Calculations on PdCs2F4 [I4/mmm, no. 139] with PBEsol yield a calculated density of 5.367 g cm⁻³, a nearest-neighbor distance averaged over all atoms of 2.374 angstrom, a lattice parameter a of 4.426 angstrom, a c-axis lattice parameter of 14.16 angstrom and a ⟨dNN⟩ (Pd site, 6-fold coordination) of 2.164 angstrom.

With PBE, we obtain for Nb2SrBa3O9 [P63/mmc, no. 194] (at 4 gigapascals) (remark: doubtful) a CBM effective mass of 1.45 m₀.

With HSE06@PBE, we obtain for Al5GaP6 [P3m1, no. 156] a calculated lowest direct band-gap energy E_dir of 2.783 eV.

With r²SCAN+rVV10, we obtain for ZrHf5N6 [P2/m, no. 10] an electronic density of states near the Fermi level (within about 0.4 eV) of 0.277 states/eV per atom.

Calculations on SnGe [F-43m] with r²SCAN yield a mean atomic volume of 28.7 A^3/atom.

Calculations on PdS [P42/mmc, no. 131] with PBEsol yield an arithmetic mean of the Voigt and Reuss shear moduli of 20.21 GPa, a modulus of elasticity (Hill average) of 57.29 GPa, a C11 of 155.6 GPa, a C12 of 56.80 GPa, a C13 of 113.1 GPa and a C33 of 248.6 GPa.

With PBEsol, we obtain for Al4PdAu [Cccm, no. 66] a formation enthalpy of -0.42 eV per atom.

With r²SCAN+D3(BJ), we obtain for In2PAs [P3m1, no. 156] (remark: doubtful: the gap is so narrow that the bands may be inverted) a mh* (harmonic average over directions) of 0.073 m₀.

With PBE, we obtain for InScN2 [C2/m, no. 12] (+1.2% uniaxial strain parallel to [001]) an E(ε) − E(0) of 1.291 meV per atom and a longitudinal stress in uniaxial tension (+) or compression (−) of 2.937 GPa.

Calculations on an atomically thin sheet of Au2Te2Se (constrained to the Bi2Te2Se lattice) with HSE06 (remark: doubtful: this k-mesh is coarse for a metal) yield a work function φ of 5.01 eV.

Calculations on MoTiCSi [R3m, no. 160] (+3.6% shear, axes [11-20] and [1-100]) with r²SCAN yield a calculated Eg of 0.00 eV.

Calculations on a sheet of PtS2 (+1.2% biaxial strain in its plane) with PBE yield a min. optical phonon freq. at Γ (imag. as negative) of 284.9 cm^-1.

With SevenNet-l3i5+D3(BJ) (machine-learned potential), we obtain for rock-salt SrS a K0 of 53 GPa. Measurements on it find a bulk modulus of 58 GPa (powder).

Calculations on SiO2 [P6222] with Tersoff (force field) (remark: without LO-TO splitting) yield a highest Γ-point phonon frequency of 1241 cm^-1. Experimentally, SiO2 (P42/mnm) has a highest zone-centre phonon of 966.2 cm⁻¹ (Raman).

With PBE, we obtain for AlIn3O6 [Pm] a CBM effective mass of 0.16 m₀.

With RPBE, we obtain for GeSi2N4 [Pm, no. 6] (biaxially strained by -3% in the (100) plane) a CBM effective mass of 0.44 m₀.

Calculations on monoclinic HfO2 (biaxially strained by +2.4% in the (001) plane) with r²SCAN yield a lattice parameter a of 5.215 angstrom, a b-axis lattice constant of 5.283 angstrom, a c-axis lattice parameter of 5.177 angstrom, a calculated density of 9.967 g cm⁻³, a nearest-neighbor distance averaged over all atoms of 2.100 angstrom and a shortest Hf nearest-neighbour distance of 2.071 angstrom. When HfO2 (P21/c) is measured, a = 5.116, b = 5.172, c = 5.295 Å (on the paper's own axes). When unstrained HfO2 (monoclinic, baddeleyite type, P21/c) is measured, the density is 10.108 g/cm³ (298 K, X-ray density).

Calculations on CuNaF2 [P4/mmm, no. 123] with PBE yield a formation enthalpy of -1.72 eV per atom.

With MACE-MPA-0 (machine-learned potential), we obtain for Sn2ZnMg3O8 [R-3m, no. 166] a K0 of 150 GPa.

Calculations on NbHf2TiSi4 [Pmmm, no. 47] with MACE-MPA-0 (machine-learned potential) yield a min. optical phonon freq. at Γ (imag. as negative) of -88.70 cm^-1.

With PBEsol, we obtain for omega-Ta a mean atomic volume of 18.0 A^3/atom. When Ta (P-421m) is measured, the volume is 18.41 Å³/atom (diffraction).

Calculations on thortveitite (Sc2Si2O7) [C2/m] (-1% biaxial strain in the (001) plane) with PBE yield a mean atomic volume of 11.7 A^3/atom. In experiments on unstrained Sc2Si2O7 (C2/m), the volume is 11.47 Å³/atom (diffraction).

With PBE+D3(BJ), we obtain for Sn3SiO8 [Pmm2, no. 25] a mh* (harmonic average over directions) of 1.823 m₀.

Calculations on Al2O3 [Pnnm, no. 58] (at 4 gigapascals) with PBE (remark: doubtful) yield a mh* (harmonic average over directions) of 2.316 m₀.

Calculations on AlY2InN4 [P-4m2, no. 115] (+0.5% uniaxial strain parallel to [100]) with HSE06@PBE yield a calculated Eg of 1.20 eV.

With r²SCAN, we obtain for BiInAu10 [C2, no. 5] (biaxially strained by -1.5% in the (100) plane) an electronic density of states near the Fermi level (within about 0.4 eV) of 0.273 states/eV per atom.

With EAM (force field), we obtain for Au2Ni5 [C2/m, no. 12] (biaxially strained by -1% in the (001) plane) an E(ε) − E(0) of 1.214 meV per atom and an average of the two in-plane principal stresses (tension taken as positive) of -1.595 GPa.

Calculations on Al2YLaO6 [I-42m, no. 121] with PBE0 yield a calculated lowest direct band-gap energy E_dir of 5.946 eV.

With PBE, we obtain for AgK5S3 [P-62m, no. 189] (biaxially strained by +1.5% in the (0001) plane) a lattice parameter a of 8.706 angstrom, a c-axis lattice parameter of 4.735 angstrom, a calculated density of 2.135 g cm⁻³, a nearest-neighbor distance averaged over all atoms of 2.920 angstrom, a shortest S nearest-neighbour distance of 2.543 angstrom and a maximum first-shell bond length around sulfur of 2.543 angstrom.

Calculations on InSi2TaO8 [I-4m2, no. 119] with SevenNet-0 (machine-learned potential) (remark: without LO-TO splitting) yield a highest Γ-point phonon frequency of 979 cm^-1.

With r²SCAN, we obtain for an atomically thin sheet of In6Se5S (uniaxial strain εxx = -2%, x ∥ shortest lattice vector) a CBM effective mass of 0.21 m₀.

With r²SCAN, we obtain for AgLiCl2 [R-3m, no. 166] (-2% uniaxial strain parallel to [0001]) a CBM effective mass of 0.41 m₀.